{"compound": "tetragonal BaInAlTe₄ (barium indium aluminum telluride)", "space_group": "P4/nbm, #125", "method": "HSE", "volume [Å³/atom]": 37.9}
{"compound": "cubic Rb₃CrH₆ (rubidium chromium hydride)", "space_group": "Fm3̄m, #225", "system": "Va_Cr⁰ center, 40-atom cell", "method": "LDA", "net spin moment of the cell [μB]": 8, "largest spin moment on one atom [μB]": 2.686}
{"compound": "orthorhombic Y₃C (yttrium carbide)", "space_group": "Immm, #71", "system": "(010)-oriented surface, 7.4 Å film", "method": "GGA-PBEsol", "surface energy [J/m2]": 0.91}
{"compound": "cubic intermetallic NbW₂Mo", "space_group": "F4̄3m, #216", "system": "(110)-oriented surface, 11.2 Å film", "method": "HSE", "remark": "doubtful: it includes the strain energy of another functional's geometry", "surface energy [J/m2]": 3.36}
{"compound": "Sc₅Si₂Te₂", "system": "film with its surfaces parallel to the (001) planes, about 11 Å thick (on the ordered crystal's own axes), with La for the outermost Sc", "method": "HSE", "work function [eV]": 2.25}
{"compound": "tetragonal intermetallic SrCa₅Zn₄", "space_group": "P4/mmm, #123", "system": "(110)-oriented surface, 10.4 Å film", "method": "r²SCAN+rVV10", "theoretical band gap [eV]": 0.00}
{"compound": "orthorhombic rubidium copper trifluoride", "space_group": "Cmmm, #65", "system": "Na_Rb center, 1 in 6", "method": "GGA-PBEsol", "density of states within about 0.4 eV of the Fermi level [states/eV per atom]": 0.335}
{"compound": "monoclinic Cd₃ZnSeTe₃", "space_group": "Pm, #6", "method": "GGA-PBEsol", "lattice constant a [Å]": 6.276, "lattice constant b [Å]": 4.442, "lattice constant c [Å]": 8.888}
{"compound": "monoclinic SnBi₃AsS₇", "space_group": "Cm, #8", "method": "LC-ωPBE", "remark": "doubtful: it includes the strain energy of another functional's geometry", "energy of mixing from SnBi4S7 and SnAs4S7 in the Cm structure [meV/atom]": 112.9}
{"compound": "MoPt2Si3", "space_group": "Pmc21", "system": "neutral Pt vacancy (10-fold site), 24-atom cell", "method": "MS1", "density of states within about 0.4 eV of the Fermi level [states/eV per atom]": 0.252}
{"compound": "Fe6SiGe2", "space_group": "P-62m", "system": "(10-10) surface, 11.2 Å film", "method": "HSE", "theoretical band gap [eV]": 0.00}
{"compound": "MoPb3O8", "space_group": "Immm", "method": "GGA-PBEsol", "formation energy [eV/atom]": -1.27}
{"compound": "TiCoSi", "space_group": "P-62m", "system": "Fe substituting for Co, 1 in 9", "method": "r²SCAN", "density of states within about 0.4 eV of the Fermi level [states/eV per atom]": 0.613}
{"compound": "Sr2Ca6Ir", "space_group": "Fm-3m", "system": "(111) surface, 6.5 Å film", "method": "GGA-PBEsol", "remark": "doubtful", "work function [eV]": 2.74}
{"compound": "orthorhombic intermetallic SrCo₂Ga₃", "space_group": "Cmcm, #63", "system": "Fe_Co center, 1 in 8", "method": "r²SCAN", "spin polarisation near the Fermi level [%]": -24.14, "largest spin moment on one atom [μB]": 2.622}
{"compound": "LiBeSb", "space_group": "Cmc21", "system": "Cd substituting for Li, 1 in 8", "method": "r²SCAN", "substitution energy [eV]": 2.64}
{"compound": "orthorhombic BiGaO₃ (bismuth gallium oxide)", "space_group": "Pnma, #62", "method": "DD-PBE0+SOC", "theoretical widest gap near the Fermi level [eV]": 3.367, "theoretical gap between filled and empty levels [eV]": 3.367}
{"compound": "Sr2Cu2ZrSe5", "space_group": "C2/m", "system": "neutral Se interstitial, 30-atom cell, from the pure elements", "method": "GGA-PBEsol", "formation energy [eV]": 1.59}
{"compound": "3R-copper(I) aluminate", "method": "r²SCAN+rVV10", "theoretical widest gap near the Fermi level [eV]": 2.251, "theoretical gap between filled and empty levels [eV]": 2.251}
{"compound": "Co3Ga4", "space_group": "C2/m", "method": "r²SCAN", "density of states within about 0.4 eV of the Fermi level [states/eV per atom]": 0.693}
{"compound": "rhombohedral Hf₆NbC₇ (hafnium niobium carbide)", "space_group": "R3̄m, #166", "system": "Va_Hf⁰ center (site 3 of 3), 42-atom cell, from the pure elements", "method": "MACE-MPA-0 (machine-learned potential)", "formation energy [eV]": 7.93}
{"compound": "Pu2Rh2In", "space_group": "P4/mbm", "system": "(100) surface, 3.7 Å film", "method": "PBEsol+SOC", "work function [eV]": 3.22}
{"compound": "monoclinic Pb₄ZnSnHg₂Te₈", "space_group": "C2/m, #12", "method": "PET-MAD-S 1.6 (machine-learned potential)", "shear modulus (Hill average) [GPa]": 14.92, "Young's modulus (Hill average) [GPa]": 40.09, "highest zone-centre vibration of the computed cell [cm⁻¹]": 113.5, "Poisson's ratio (Hill average)": 0.344, "longitudinal speed of sound in a polycrystal [km/s]": 2.796, "transverse speed of sound in a polycrystal [km/s]": 1.364}
{"compound": "tetragonal intermetallic Ti₃InAl₂", "space_group": "P4/mmm, #123", "system": "(110)-oriented surface, 8.1 Å film", "method": "rev-vdW-DF2", "work function [eV]": 4.12}
{"compound": "monoclinic Ti₆VFe₂Pt₃N₃", "space_group": "C2/m, #12", "method": "GGA-PBEsol", "remark": "doubtful: it relaxed to a cell whose proportions differ from the given one's by over 8%", "volume [Å³/atom]": 12.4}
{"compound": "trigonal W₃VS₄Se₄", "space_group": "P3m1, #156", "system": "Va_S⁰ center (site 1 of 4), 36-atom cell", "method": "HSE06+D3(BJ)", "density of states within about 0.4 eV of the Fermi level [states/eV per atom]": 0.043, "spin polarisation near the Fermi level [%]": 21.67, "net spin moment of the cell [μB]": 3.04, "largest spin moment on one atom [μB]": 1.132}
{"compound": "orthorhombic Zr₂PdSi₂ (zirconium palladium silicide)", "space_group": "Immm, #71", "method": "r²SCAN+SOC", "remark": "doubtful: it includes the strain energy of another functional's geometry", "formation energy [eV/atom]": -0.98}
{"compound": "TiGe3O8", "space_group": "Pmmm", "system": "Ga substituting for Ge (site 2 of 3), 1 in 9", "method": "HSE", "substitution energy [eV]": 2.11}
{"compound": "HfPt5Al", "space_group": "P4/mmm", "system": "Ni substituting for Pt (11-fold site), 1 in 20", "method": "LDA", "density of states within about 0.4 eV of the Fermi level [states/eV per atom]": 0.396}
{"compound": "Ru4GeSi3", "space_group": "P4/mmm", "system": "Ga substituting for Ge, 1 in 4", "method": "LDA", "density of states within about 0.4 eV of the Fermi level [states/eV per atom]": 0.197}
{"compound": "HfZrS2Se2", "system": "sheet", "method": "HSE", "remark": "doubtful", "electron affinity [eV]": 4.84}
{"compound": "tetragonal SrZn₂P₂ (strontium zinc phosphide)", "space_group": "I4/mmm, #139", "method": "r²SCAN", "theoretical band gap [eV]": 0.51, "expt.": "SrZn2P2 (P-3m1): band gap = 1.7 eV (powder, diffuse reflectance)"}